DFT results

With DFT (PBEsol), we obtain for ZrTiSe4 (I-4m2) a mass density of 5.364 g/cm³, an average nearest-neighbor distance of 2.558 angstrom, an a-axis lattice constant of 5.181 angstrom, a c of 10.49 angstrom and an average Se-site bond length (3 nearest neighbors) of 2.589 angstrom.

Calculations on Ti4H5 (#111) (under biaxial strain of +3% in the (001) plane) with DFT (PBE) yield an εzz (z normal to the (001) plane) of -3.640 %.

With rev-vdW-DF2, we obtain for MoTiS3Se (#156) an electronic density of states near the Fermi level (within about 0.4 eV) of 0.293 states/eV per atom.

Calculations on In6Se7 (P21/m) (+2% uniaxial strain along [100], other dimensions held) with DFT (PBEsol) yield an E_strained − E_unstrained of 2.185 meV atom⁻¹ and a uniaxial normal stress (compression negative) of 1.390 GPa.

Calculations on PtSnS4 (#164) with PBE+D3(BJ) yield a hole conductivity effective mass (directional harmonic mean) of 1.411 mₑ, a G_VRH of 29.17 GPa, a Young's modulus (Voigt–Reuss–Hill average) of 72.14 GPa, a c11 of 165.8 GPa and a c12 of 47.81 GPa.

Calculations on InScN2 (#12) with DFT (PBE) yield a distance from scandium to the closest atom in its first coordination shell of 2.247 angstrom and a distance from scandium to the furthest atom in its first coordination sphere of 2.323 angstrom.

Calculations on Hf2TiN3 (C2/m) (+2.4% uniaxial strain along [001]) with DFT (PBE) yield a distance from hafnium to the furthest atom in its first coordination sphere of 2.292 angstrom and a mean strain normal to the load axis of -0.621 %.

With r2SCAN meta-GGA, we obtain for perovskite MgCNi3 (at 9 GPa) an electronic density of states near the Fermi level (within about 0.2 eV) of 0.823 states/eV per atom.

Calculations on B3 HfN (under biaxial strain of +1% in the (110) plane) with DFT (PBEsol) yield a cell volume per atom of 14.7 Å³ per atom. Measurements on unstrained HfN (Fm-3m) find a volume of 11.53 Å³/atom (diffraction).

With r2SCAN meta-GGA, we obtain for SnPtHf (#216) a cell volume per atom of 21.2 Å³ per atom. In the lab, it shows a volume of 20.94 Å³/atom (diffraction).

With DFT (PBEsol), we obtain for Ge4SSe2Te (Pmmm) a mass density of 5.747 g/cm³, an average nearest-neighbor distance of 2.749 angstrom, an a-axis lattice constant of 3.953 angstrom, a b-axis lattice constant of 5.632 angstrom, a c of 7.893 angstrom and an average Ge-site bond length (6 nearest neighbors) of 2.802 angstrom.

With SCAN, we obtain for Pt6FeMn (#123) a theoretical energy gap of 0.00 eV.

With SevenNet-l3i5 (machine-learned potential), we obtain for AlIn3O6 (#146) (under biaxial strain of -1.6% in the (0001) plane) a cell volume per atom of 11.7 Å³ per atom.

Calculations on Cd4S2SeTe (Cm) (-1% biaxial strain in the (001) plane) with PET-OMat-S (machine-learned potential) yield an E_strained − E_unstrained of 1.113 meV atom⁻¹ and a mean biaxial stress (tension positive) of -0.620 GPa.

Calculations on CoRh (#187) ((0001) biaxial strain, ε∥ = +2%, ε⊥ = 0) with DFT-LDA yield a theoretical energy gap of 0.00 eV.

With DFT (PBEsol), we obtain for ε-TiH2 (#139) a mass density of 3.968 g/cm³, an average nearest-neighbor distance of 1.895 angstrom, an a-axis lattice constant of 3.177 angstrom, a c of 4.135 angstrom and a d_min(Ti–any atom) of 1.895 angstrom. In the lab, it shows a density of 3.9 g/cm³ (tetragonal) and a = 4.44 Å (ε, face-centred tetragonal, face-centred tetragonal cell, cathodically formed hydride layer).

Calculations on ZrTa2 (I4/mmm) with DFT (PBE) yield an electronic density of states near the Fermi level (within about 0.2 eV) of 1.275 states/eV per atom.

Calculations on PdVSi (#189) with PET-OMat-S (machine-learned potential) (remark: not the ground state) yield a cell volume per atom of 14.3 Å³ per atom.

Calculations on Sn5C3Ge2 (#156) with PET-MAD-S 1.6 (machine-learned potential) yield a G_VRH of 16.73 GPa, a Young's modulus (Voigt–Reuss–Hill average) of 44.22 GPa, a c11 of 111.7 GPa, a c12 of 55.17 GPa, a c13 of 14.92 GPa and a c33 of 41.62 GPa.

With DFT (PBEsol), we obtain for Al3GaO6 (#8) a distance from aluminum to the closest atom in its first coordination shell of 1.778 angstrom and a distance from aluminum to the furthest atom in its first coordination sphere of 2.019 angstrom.

With MACE-MPA-0 (machine-learned potential), we obtain for CuNi (#38) a cell volume per atom of 11.4 Å³ per atom.

With SevenNet-0 (machine-learned potential), we obtain for SnTaPb2O6 (#123) a lowest optical phonon frequency at Γ (imaginary shown as negative) of -96.74 cm⁻¹.

Calculations on AuCu3-type Sn3La with PET-MAD-S 1.6 (machine-learned potential) yield a bulk elastic modulus of 48 GPa. In experiments on it, the bulk modulus is 51.5 GPa (295 K, from elastic constants of the neutron phonon dispersion).

With MACE-MPA-0 (machine-learned potential), we obtain for TaGa (#65) (uniaxial strain ε = -1.5% along [010]) (remark: without LO-TO splitting) a highest Γ-point phonon frequency of 191 cm⁻¹.